Calculated properties

compound & symmetry & system & method & remark & result & expt. \\
\hline
PdBa$_{2}$PH (100) surface & No. 11 & thickness t = 13.0 Å & AM05 & - & calculated minimum vertical band gap 0.610 eV & - \\
BaTeS$_{3}$ (001) surface & No. 62 & thickness t = 11.0 Å & HISS & - & calculated minimum vertical band gap 3.317 eV & - \\
Ge$_{6}$SiC (010) surface & No. 8 & thickness t = 9.4 Å & HISS & - & calculated minimum vertical band gap 0.746 eV & - \\
TlAgI$_{2}$ & No. 140 & - & HSE & - & calculated minimum vertical band gap 2.238 eV & - \\
Bi$_{2}$Sb$_{4}$Se$_{3}$Te$_{6}$ & No. 8 & - & r²SCAN+D3(BJ)-ATM & - & calculated minimum vertical band gap 0.302 eV & - \\
In2PAs & Pmn21 & (100) surface, 10.6 Å film & HISS & - & calculated minimum vertical band gap 1.790 eV & - \\
molybdenum ditelluride & No. 187 & sheet, layer count 3 & HISS+SOC & - & calculated minimum vertical band gap 1.145 eV; hole effective mass m$_{h}$* harmonically averaged over directions 0.414 m₀ & bulk MoTe2 (P63/mmc): smallest direct gap = 1.06 eV (spectroscopic ellipsometry) \\
ordered Ga$_{0.6}$Al$_{0.4}$P (100) surface & No. 5 & thickness t = 17.2 Å & HISS & - & calculated minimum vertical band gap 2.215 eV & - \\
SrTeO4 & C2/c & - & HSE & - & calculated minimum vertical band gap 3.204 eV & - \\
AlSiP$_{3}$ (001) surface & No. 62 & thickness t = 12.1 Å & WC & - & calculated minimum vertical band gap 0.687 eV & - \\
ordered W$_{0.5}$Mo$_{0.5}$S$_{0.5}$Se$_{1.5}$ & No. 10 & sheet, layer count 2 & HISS & - & calculated minimum vertical band gap 1.970 eV & - \\
BiHgBaNa & No. 216 & - & GGA-PBEsol & - & calculated minimum vertical band gap 0.763 eV & - \\
Na2Cu2ZrS4 & C2/m & (001) surface, 19.5 Å film & vdW-DF-cx & doubtful: the gap is so narrow that the bands may be crossed or inverted & calculated minimum vertical band gap 0.065 eV & - \\
rubidium calcium fluoride & No. 127 & - & HSE & - & calculated minimum vertical band gap 8.716 eV & RbCaF3 (perovskite, Pm-3m): band gap = 10.8 eV (impurity luminescence excitation spectrum) \\
Ce$_{2}$N$_{2}$Se & No. 164 & - & HSE & - & calculated minimum vertical band gap 1.961 eV & - \\
ordered Sr$_{0.5}$Ca$_{0.5}$CrO$_{4}$ & No. 119 & - & r²SCAN & - & calculated minimum vertical band gap 2.684 eV & - \\